{"compound": "AuCu3-type ScPd3", "method": "r2SCAN meta-GGA", "lattice constant a [Å]": 3.974, "measured": "a = 3.982 Å (diffraction)"}
{"compound": "monoclinic HfO2(-111) hydroxylated to 2.3 bridged and 2.3 terminal OH groups/nm²", "system": "N atom (in C6H18HfN3O3; bonded to 2 C and Hf, and to Hf of the surface; one of 2 alike) of the adsorbed product of the step O-Hf(NMe2)3* + O3 → O-Hf(NMe2)2(NMeCH2-OOOH)* (earlier: Hf(NMe2)4 binds at O-H and loses NMe2 as HNMe2), at a coverage of 0.76/nm²", "method": "HSE06 ΔSCF on r2SCAN+rVV10 geometries", "remark": "its lab check passed, but had no case like this; the product may have lower forms", "core-level N 1s binding energy (from the vacuum level of the adsorbate-free surface, calibrated to one measured line) [eV]": 403.18}
{"compound": "the aqueous oxidation of the Si-Ge bond of SiH(GeH3)F-GeH3 (a cluster model of SiGe) by peracetic acid", "system": "3 further explicit waters, etchant at 1 mol/L, multistep oxidation", "method": "PBE0-D3(BJ)/SMD//B3LYP-D4", "remark": "this method missed its lab check", "Gibbs energy of the reactant complex relative to the separated reactants (25 °C) [kJ/mol]": 27.3, "Gibbs energy of the intermediate relative to the separated reactants (adduct, 25 °C) [kJ/mol]": 38.0, "Gibbs energy of the second transition state relative to the separated reactants (Ge-O forms, Si-Ge breaks, O-O breaks and 2 H transfers, 25 °C) [kJ/mol]": 63.4, "Gibbs energy of the product complex relative to the separated reactants (25 °C) [kJ/mol]": -420.1}
{"compound": "β-phase Si3N4 (0001) surface functionalized with fluorine at 6.0 atoms/nm² and NH at 6.0 groups/nm²", "system": "etch step (*N)2(*NH)SiF + HF(g) + HF(g) → (*N)2SiF2···*NH2 + HF(g) (HF adding across the Si-N back bond (to *NH), with a second HF as the proton's relay), in-plane cell area of 1.50 nm²", "method": "rev-vdW-DF2//r2SCAN+rVV10", "remark": "not checked against measurements", "co-adsorption energy of both molecules before reaction (negative if bound) [eV]": -0.65, "reaction energy (from the separated reactants to the separated products) [eV]": 0.23, "reaction energy (from the separated reactants to the adsorbed products, before desorption) [eV]": -0.12, "desorption energy of the gaseous product [eV]": 0.36}
{"compound": "reactant complex of the gas-phase oxidative addition Ru(dmbd)(CO)2 + NH3 → RuH(dmbd)(NH2)(CO)2", "system": "singlet; dmbd: 2,3-dimethylbutadiene", "method": "ωB97M-V//ωB97X-D3(BJ)", "remark": "not checked against measurements", "enthalpy at 298 K relative to the separated reactants [kJ/mol]": -102.1}
{"compound": "the reaction cyclo[CCCHCHCHCH]* + O* → cyclo[CCCCHCHCH]* + OH* on Ir(111)", "method": "harmonic transition-state theory on RPBE//rev-vdW-DF2", "log10 of the forward rate constant in s⁻¹ (200 °C, per site at unit coverages)": -5.3, "log10 of the forward rate constant in s⁻¹ (300 °C, per site at unit coverages)": -2.1, "log10 of the forward rate constant in s⁻¹ (400 °C, per site at unit coverages)": 0.1, "log10 of the backward rate constant in s⁻¹ (300 °C, per site at unit coverages)": 6.5}
{"compound": "the reaction MoH((CH3)3CN)2Cl* → Mo((CH3)3CN)2Cl* + H* on Mo(110)", "method": "rev-vdW-DF2", "remark": "this method missed its lab check; a ligand is bound by another atom than usual", "activation barrier from the adsorbed reactant [eV]": 0.54}
{"compound": "As-doped Si (Fd-3m, 2.3×10²⁰ cm⁻³, 0.463 at.% substitutional As)", "system": "periodically repeated neutral dopants, lattice constants fixed at the undoped r2SCAN values, no SOC", "method": "LAK on r2SCAN geometries", "remark": "not checked against measurements", "band velocity relative to the undoped band's (corrected for the array's band folding, at the Fermi surface)": 0.95, "spectral weight kept by the unfolded band (at the Fermi surface) [%]": 95, "share of the band on As (at the Fermi surface) [%]": 2.9, "share of the band on the replaced atom before doping (at the Fermi surface) [%]": 0.5}
{"compound": "clean Si-Co-Si trilayer-terminated CoSi2(111)", "system": "C atom (in CF2; bonded to 2 F, and to Si and Co of the surface) of reacted CF3 (split into CF2 (on Co and Si) and F (on Si)), at a coverage of 0.91/nm²", "method": "RPBE ΔSCF on r2SCAN+rVV10 geometries", "remark": "its lab check passed, but had no case like this; other products may be lower", "core-level C 1s binding energy (from the Fermi level, calibrated to one measured line) [eV]": 286.54}
{"compound": "gas-phase reaction SiH2Br2 → SiBr2 + H2", "method": "r2SCAN-D4//PBE0-D3(BJ)", "reaction enthalpy at 298 K [kJ/mol]": 147.4}
{"compound": "methylated amorphous SiO2 with 2.8 Si-CH3/nm² and 1.4 OH/nm² (model of SiOCH)", "system": "tricarbonyl(trimethylenemethane)ruthenium adsorbed on a full inhibitor layer of 1,3-dimethylimidazol-2-ylidene (bound by IMe + H* → C5H9N2*; 0.7 per nm²), supercell area of 1.45 nm²", "method": "rev-vdW-DF2//r2SCAN+rVV10", "remark": "not checked against measurements; one patch of a glass that a learned potential made; the slab may have a lower form", "molecular adsorption energy (negative if bound) [eV]": -0.47}
{"compound": "O vacancy close to the SiO2/Al0.25Ga0.75N interface for the two polar orientations of Al0.25Ga0.75N", "system": "1.0 Å into the amorphous SiO2 from interface 1, the metal face, (0001), of Al0.25Ga0.75N against SiO2, total charge 0, reaction: the O vacancy + H2 → 2 H on its cations", "method": "r2SCAN+rVV10", "remark": "one path at one site in one model; not checked against measurements", "energy of the transition state relative to the neutral site alone and H2 in the gas [eV]": 0.87, "energy of the final state relative to the neutral site alone and H2 in the gas [eV]": -0.44}
{"compound": "free-standing (01-11) film of 6 cation layers cut from hexagonal (P-3m1) La2O3", "system": "indexed on a 3.9 × 3.9 × 6.1 Å cell, 2×1 cell, with 3 × (O replaced by NH) on each face per 55 Å² cell", "method": "r2SCAN+rVV10", "remark": "not checked against measurements", "surface energy (mean of both faces, relative to the crystal and free NH3 and H2O at 0 K) [J/m2]": 2.3, "energy relative to the bulk hexagonal (P-3m1) phase and free NH3 and H2O at 0 K [meV per cation]": 653.1, "energy change from the bare film (per O replaced by NH, taking up NH3 and giving off H2O, negative if favorable) [eV]": 1.551}
{"compound": "gas-phase reaction SeMe(NEtMe) → SeMe + NEtMe", "method": "r2SCAN-D4//PBE0-D3(BJ)", "remark": "not checked against measurements", "bond dissociation enthalpy at 298 K [kJ/mol]": 178.2}
{"compound": "CuCl2(001)", "system": "ligand transfer Cl* + Al(CH3)3 → CH3* + AlCl(CH3)2, which hands CH3 to a top Cu atom (originally bonded to 4 Cl), 1.67 nm² cell", "method": "RPBE//r2SCAN+rVV10", "remark": "not checked against measurements; a lower magnetic state may exist; its electronic state is in doubt", "adsorption energy before reaction (negative if bound) [eV]": 0.23, "reaction energy (from the separated reactants to the separated products) [eV]": -0.56, "reaction energy (from the separated reactants to the adsorbed products, before desorption) [eV]": -0.11, "desorption energy of the gaseous product [eV]": -0.45}
{"compound": "4H-SiC", "space_group": "P63mc", "system": "Mn on Si's site, on the hexagonal site of Si, net spin 4 μB at charge -1 and 5 μB at charge -2", "method": "HISS + one-dimensional multiphonon theory with HSE06 coupling", "remark": "from an extrapolated curve; other routes probably dominate; such values missed their lab check badly, and real capture can be far faster", "direct multiphonon capture cross-section at 300 K (hole capture at charge -2) [cm²]": 4.7e-24}